First-principles data

Formula & Symmetry & System & Functional & Remark & Result & experimental value \\
\hline
trisodium orthonitrate & Pmn2$_{1}$ & - & r2SCAN meta-GGA & - & net magnetic moment 0.00 μB/atom & - \\
PtNa$_{2}$C$_{2}$ & P-3m1 & (11-20) face & r2SCAN+rVV10 & - & surface energy 0.60 J/m2 & - \\
Rh(100) exposed to Pd at a flux of 0.02 ML/s at 412 K & - & - & PBE hop and exchange barriers with kinetic Monte Carlo & - & atoms swapped into the seed 0.0 % & - \\
Ru$_{4}$SiP & Pmn2$_{1}$ & - & r2SCAN meta-GGA & the magnetic order is undecided & net magnetic moment 0.06 μB/atom & - \\
Tb$_2$TiN$_2$S$_2$ & Cmce, no. 64 & - & r2SCAN meta-GGA & 4f moments left out & net magnetic moment 0.00 μB/atom & - \\
AlBeB & F-43m & - & r2SCAN meta-GGA & - & formation energy -0.09 eV/atom & - \\
Ta$_{4}$SeS & P4mm & - & rev-vdW-DF2 & - & density 12.91 g/cm³; energy above competing phases 24 meV/atom; states at Fermi level 0.60 per eV per atom & - \\
Hg$_{2}$Mg & I4/mmm & - & DFT (PBEsol) & - & volume 21.1 Å³/atom & volume = 21.60 Å³/atom (diffraction) \\
Os$_{2}$ZrLu & Fm-3m & (311) face, alternative termination & r2SCAN meta-GGA & - & surface energy 2.37 J/m2 & - \\
AgPdY$_{2}$ & Fm-3m & (331) face & r2SCAN meta-GGA & - & work function 3.14 eV & - \\
SnGeS2 & Pmc21 & - & HSE06 hybrid DFT & - & theoretical least direct gap 1.66 eV & - \\
CoAcO$_{3}$ & Pm-3m & - & r2SCAN+U & - & volume 12.1 Å³/atom & - \\
CaBi2ZrO6 & P21/c & - & r2SCAN meta-GGA & - & net magnetic moment 0.00 μB/atom & - \\
EuCo$_2$P$_2$ & I4/mmm, no. 139 & - & DFT (PBE) & - & largest atomic moment 6.67 μB; magnetisation 0.00 T; size of the spin polarisation at Fermi level 0.0 %; lead of parallel spins over the best other order -4 meV per magnetic atom & - \\
In2AsSb on InAs at +0.25% strain, cation first & - & - & DFT (PBEsol) & - & size of the barrier's strain 3.19 % & - \\
RhLuPo & F-43m & - & r2SCAN+rVV10 & - & net magnetic moment 0.00 μB/atom & - \\
Cu2O, doped with 10^20.5 cm⁻³ Li, grown at 600 °C with anion share 0.65 & - & - & r2SCAN & - & acceptor level 0.145 eV & - \\
Al$_{3}$AuRu$_{2}$ & P-3m1 & - & r2SCAN meta-GGA & - & density 9.61 g/cm³; energy above competing phases 64 meV/atom; cohesive energy 5.10 eV/atom; states at Fermi level 0.27 per eV per atom & - \\
Zr$_{3}$YN$_{5}$ & Cm & compare: mixture & DFT-LDA & - & volume in LDA 13.37 Å³ per atom; formation energy in LDA -1.913 eV per atom & - \\
GdY2Hg3 & P4/mmm & - & r2SCAN meta-GGA & - & density 10.12 g/cm³; energy above competing phases 3 meV/atom; cohesive energy 2.85 eV/atom; states at Fermi level 0.86 per eV per atom & - \\
threefold N beside Si in polar HfO2 at Δμ(O) = −1.8 eV & - & - & HSE06 hybrid DFT & - & relaxation energy of the first electron 1.68 eV; optical depth of the first electron 2.54 eV; correlation energy U 0.425 eV & - \\
SmPd2Au3 & P6/mmm & - & r2SCAN meta-GGA & 4f moments left out & net magnetic moment 0.00 μB/atom & - \\
tetragonal BiOBr & P4/nmm & - & r2SCAN meta-GGA & - & electronic permittivity by r2SCAN 5.93 & - \\
Sn$_{2}$AuCs & Cmcm & (010) face & r2SCAN meta-GGA & - & surface energy 0.22 J/m2 & - \\
ThIr3Ge2 & P6/mmm & (11-21) surface & r2SCAN+rVV10 & - & surface energy 1.65 J/m2 & - \\
La3Ni2IrAl3 & P-62m & (10-10) surface, no spin & r2SCAN meta-GGA & - & work function 2.49 eV & - \\
HgAg$_{10}$Sb & C2 & - & DFT (PBEsol) & - & theoretical band gap 0.00 eV & - \\
sodium bismuth double tungstate & I-4 & - & r2SCAN+rVV10 & - & formation energy -2.20 eV/atom & - \\
yttrium(III) iodide & Cmcm & - & optB86b-vdW & - & formation energy -1.42 eV/atom & YI3 (R-3): formation enthalpy = -598 kJ/mol, or -1.55 eV/atom (298 K) \\
Al2O3: α-Al2O3 with 1 N added and 3 O removed, in charge state +1, structure 09f3fd & - & - & PBEsol & - & energy from the start -0.03 eV & - \\
Bi$_{2}$Ni & P-3m1 & (0001) face & PET-MAD, on a structure that it relaxed and DFT didn't & - & adsorption energy of H by a learned potential, which relaxed the structure 0.19 eV; adsorption energy of CO by a learned potential, which relaxed the structure -0.46 eV; adsorption energy of H less that of CO by a learned potential, which relaxed the structure 0.65 eV & - \\
HoNi2Si2 & I4/mmm & (103) surface & r2SCAN meta-GGA & on (103), nearest to Ni & barrier to splitting gaseous H2 in r2SCAN 0.01 eV; barrier to splitting adsorbed H2 in r2SCAN 0.37 eV; transition-state energy for splitting H2 in r2SCAN 0.01 eV; energy of H2's fragments side by side in r2SCAN -0.15 eV & - \\